Q: What does r2SCAN+D3(BJ) give for triclinic Al1 Ga6 In1 Se4 Te4 (space group P1)?
A: The average volume per atom is 28 Å^3/atom.

Task: estimate the N12 result for monoclinic C3 Ir1 N1 P2 Sr3 (space group Pm).
Answer: average volume per atom 21 Å^3/atom

Q: What does r2SCAN give for trigonal Pd2 Se6 Te1 (space group P3̄1m)?
A: The average volume per atom is 22 Å^3/atom.

Task: estimate the PET-OMat-S (machine-learned potential) result for InAl3Sb4 (space group Cm).
Answer: average volume per atom 32 Å^3/atom

Q: What does r2SCAN+rVV10 give for monoclinic Hf3 S3 Se5 Ti1 (space group Pm)?
A: The average volume per atom is 23 Å^3/atom.

Task: estimate the r2SCAN result for tetragonal Fe2 Mn1 N1 Zn1 (space group P4/mmm).
Answer: average volume per atom 11 Å^3/atom

Task: estimate the PBEsol result for cubic elpasolite Cs₂KInCl₆.
Answer: average volume per atom 32 Å^3/atom

Q: What does PBEsol give for tetragonal In6 La1 Ni4 (space group I4̄2m)?
A: The average volume per atom is 19 Å^3/atom.

Task: estimate the r2SCAN result for Mn9Si2Ge (space group P-3m1).
Answer: average volume per atom 13 Å^3/atom

Q: What does LDA give for Hg3CdTe4 (space group Pc)?
A: The average volume per atom is 33 Å^3/atom.

Task: estimate the r2SCAN result for orthorhombic Mo5 Ta4 (space group Fmmm).
Answer: average volume per atom 17 Å^3/atom

Task: estimate the PET-OMat-S+D3(BJ) (machine-learned potential) result for orthorhombic Au1 In1 Te2 (space group Pccm) (remark: doubtful: it relaxed to a cell whose proportions differ from the given one's by over 8%).
Answer: average volume per atom 31 Å^3/atom

Q: What does PBEsol give for monoclinic Ag1 As4 Ba4 Cu2 Li1 (space group Cm)?
A: The average volume per atom is 30 Å^3/atom.

Task: estimate the r2SCAN result for tetragonal Cs3 Rb1 Sb4 Sr4 (space group I4mm).
Answer: average volume per atom 48 Å^3/atom

Task: estimate the rSCAN result for tetragonal Ag1 Al1 Ga1 Li1 S4 (space group I4̄).
Answer: average volume per atom 21 Å^3/atom

Q: What does MACE-MPA-0 (machine-learned potential) give for monoclinic As2 Ba3 La3 P1 Se3 (space group Cm)?
A: The average volume per atom is 33 Å^3/atom.

Q: What does PET-MAD-S 1.6 (machine-learned potential) give for MgCdSn8Te10 (space group P4/m)?
A: The average volume per atom is 32 Å^3/atom.

Task: estimate the MACE-MPA-0 (machine-learned potential) result for trigonal Cl6 Cr1 Na1 Tl2 (space group P3̄m1).
Answer: average volume per atom 30 Å^3/atom

Q: What does MACE-MPA-0 (machine-learned potential) give for monoclinic Fe2 Ge1 Sc4 Si3 (space group Cm)?
A: The average volume per atom is 16 Å^3/atom.

Q: What does r2SCAN give for monoclinic Ba1 In2 P2 (space group C2/m)?
A: The average volume per atom is 28 Å^3/atom.
Measurements on Ba1 In2 P2 (P21/m) find a volume of 26.92 Å³/atom (90 K, diffraction).

Task: estimate the r2SCAN result for tetragonal Ni4 P2 Y1 (space group P4₂/mnm).
Answer: average volume per atom 13 Å^3/atom

Q: What does PET-OMAD-S (machine-learned potential) give for KRh2P2 (space group I4/mmm)?
A: The average volume per atom is 19 Å^3/atom.
In the lab, KRh2P2 (I4/mmm) shows a volume of 19.59 Å³/atom (diffraction).

Q: What does PBEsol give for Mg3PtPd (space group Cmcm)?
A: The average volume per atom is 17 Å^3/atom.

Q: What does HSE06 give for triclinic Au2 Bi1 Ni6 Sb1 Sn4 (space group P1)?
A: The average volume per atom is 17 Å^3/atom.